| formula | symmetry | case | functional | remark | result | measured |
|---|---|---|---|---|---|---|
| Ir2B3 | P63/mmc | (10-11) surface | r2SCAN | - | E_surf 1.9 J/m2 | - |
| copper tantalum oxide Cu₃Ta₂O₈ | P-1, triclinic | - | r2SCAN | - | net magnetization 0.0 μB/atom | - |
| lead lanthanum titanium oxide PbLa₂Ti₄O₁₂ | I4/mmm, tetragonal | - | HSE06 | - | formation energy -3.1 eV atom⁻¹ | - |
| intermetallic CsAg | Fm-3m, cubic | - | HSE06 with spin-orbit coupling where it matters, averaged at 300 K | - | ⟨m_h*⟩ (HSE06) 0.42 m0 | - |
| YLa₅O₆Te₃ | Imm2, orthorhombic | - | r2SCAN+rVV10 | - | net magnetization 0.0 μB/atom | - |
| Al₄Ru₄Co₄MnSc₃(110) slab | P-43m, cubic | - | r2SCAN | - | E_surf 2.1 J/m2 | - |
| strontium scandium iridium oxide Sr₃Sc₂Ir₂O₁₂ | P4₂/n, tetragonal | - | r2SCAN | - | density ρ 6.17 g/cm3; decomposition energy (negative if stable) 13 meV/atom; cohesive energy E_c 5.66 eV atom⁻¹ | - |
| Ti₄Cu₁₂SiO₁₆ | I23, cubic | - | r2SCAN with independent particles and HSE06's gap, at long wavelengths | - | Δn(ω→0) in the IPA 0.000; n(0) (IPA) 1.85 | - |
| Gd₃AsO₃ | C2/m, monoclinic | temperature: 300 | r2SCAN | without scattering by spins | lattice contribution to the thermal conductivity at 300 K, maximized over direction (Boltzmann equation, r2SCAN functional) 4.07 W/(m K); lattice contribution to the thermal conductivity at 300 K (directional average, single isotope per element, r2SCAN + BTE) 2.75 W/(m K); r2SCAN phonon thermal conductivity in the a direction at 300 K from Boltzmann transport theory 2.26 W/(m K); lattice contribution to the thermal conductivity along b at 300 K (Boltzmann transport, r2SCAN meta-GGA) 4.07 W/(m K); c-axis lattice thermal conductivity at 300 K from the Boltzmann transport equation with r2SCAN 1.96 W/(m K) | - |
| magnesium vanadium oxide Mg₄VO₅ | I4/mmm, tetragonal | temperature: 300 | Boltzmann equation in PET-OMat, on a structure that the potential relaxed and DFT didn't | - | proportion of lattice thermal conductivity due to interband phonon tunnelling at 300 K (Boltzmann transport, machine-learned interatomic potential) 2.78 %; fractional four-phonon scattering rate Γ_4/Γ_tot of heat-carrying phonons at 300 K from the Boltzmann transport equation (BTE) using an ML interatomic potential 9.5 %; Λ at κ_cum/κ_L = 0.5 (MLP-based phonon BTE, 300 K) 28.5 nm; BTE-calculated a-axis lattice thermal conductivity κ_L at T = 300 K using a machine learning potential (MLP) 24.73 W/(m K); κ_ph,b (300 K, MLIP + BTE) 24.73 W/(m K); κ_L,c(300 K) from MLIP + phonon BTE 16.69 W/(m K) | - |
| SnInGeTe₃ | P3m1, trigonal | - | r2SCAN | - | formation energy -0.2 eV atom⁻¹ | - |
| In₂C₃Te₃ | P3m1, trigonal | temperature: 300 | Boltzmann equation in r2SCAN+rVV10 | without scattering by electrons | average lattice thermal conductivity at 300 K (r2SCAN+rVV10) 66.5 W/(m K); lowest directional κ_L at 300 K (r2SCAN, phonon BTE) 0.60 W/(m K); lattice thermal conductivity anisotropy ratio κ_max/κ_min at 300 K (BTE, r2SCAN) 164.74 | - |
| TiP₂O₇ (titanium(IV) pyrophosphate) | Pc, monoclinic | - | r2SCAN+rVV10 | - | net magnetization 0.0 μB/atom | - |
| Sc5Zr2N8 | Immm | - | r2SCAN | - | volume 12 Å³ per atom | - |
| potassium aluminum oxide K₆AlO₃ | P-1, triclinic | - | PBEsol | - | B_0 7 GPa | - |
| AlLiGe₂Si₅As₂ | C2/m, monoclinic | - | HSE06 | - | phonon mean free path at 50% cumulative lattice thermal conductivity at 300 K (BTE, HSE06) 86.1 nm; direction-averaged LTC in the isotopically pure limit at 300 K (phonon BTE at the HSE06 level) 11.17 W/(m K); fraction of the scattering of heat-carrying phonons arising from four-phonon (4ph) processes in an HSE06 Boltzmann transport calculation at 300 K 14.9 % | - |
| lithium bismuth sulfide LiBiS₂ | I4₁/amd, tetragonal | - | r2SCAN | - | density ρ 5.38 g/cm3; decomposition energy (negative if stable) 12 meV/atom; cohesive energy E_c 3.28 eV atom⁻¹ | - |
| Gd5Ti2TaO14 | P1 | - | HSE06, on the structure from r2SCAN | - | electronic part of the relative permittivity (ε_el) 4.47 | - |
| AlGe₂Si₂As | Imm2, orthorhombic | - | r2SCAN | - | shear modulus G 56 GPa; elastic modulus (E) 136 GPa | - |
| terbium indium germanide Tb₂InGe₂ | P4/mbm, tetragonal | (210)-oriented surface | r2SCAN | - | WF 3.9 eV | - |
| NaAsS2 | Cc | - | r2SCAN+rVV10 | - | calculated lowest direct bandgap 1.71 eV | NaAsS2 (P21/c): band gap = 2.23 eV |
| tantalum vanadium oxide Ta₂V₄O₉ | P-3c1, trigonal | - | r2SCANh | - | volume 11 Å³ per atom | - |
| CdLi₂PO₃N | Pmn2₁, orthorhombic | - | HSE06 | - | calculated energy gap 3.6 eV | - |
| magnesium nickel manganese oxide Mg₈Ni₃Mn₂O₁₃ | P1, triclinic | (114)-oriented surface | r2SCAN+U | - | E_surf 1.0 J/m2 | - |
| Ge6W8Mo3As6Te5Se2S15 | P3 | - | HSE06 | - | calculated energy gap 0.8 eV | - |
| 2H-SiC | P63mc | - | r2SCAN | - | volume 10 Å³ per atom | volume = 10.34 Å³/atom (diffraction) |
| NaSnCl₃ (sodium tin trichloride) | R3c, rhombohedral | - | r2SCAN, for one domain at 0 K | - | absolute value of the piezoelectric charge constant d_33 along the c axis 38.4 pC/N | - |
| Sr3LuBi3 | R3c | - | r2SCAN's bands fitted to HSE06's (with spin-orbit coupling) | - | HSE06 band gap of the underlying bands, including spin–orbit coupling 0.35 eV | - |
| V₄CAs₃ | P6₃/mmc, hexagonal | spin-orbit: if heavy | r2SCAN | - | electron-phonon-coupling-weighted log-average phonon energy 30.0 meV; electron–phonon coupling constant times mean square phonon energy (r2SCAN, including any spin–orbit correction) 417 meV² | - |
| intermetallic Cu₄Zn₃Al | Im-3m, cubic | spin-orbit: if heavy | r2SCAN | - | electrical resistivity of a square nanowire 8 nm wide at 300 K (r2SCAN, with any SOC correction) 14.6 uOhm cm | - |
| Na₂SO₃ (sodium sulphite) | P-3, trigonal | - | r2SCAN+rVV10 | - | calculated lowest direct bandgap 5.71 eV | - |
| ScTiO₅B | Cc, monoclinic | - | HSE06 | - | net magnetization 0.0 μB/atom | - |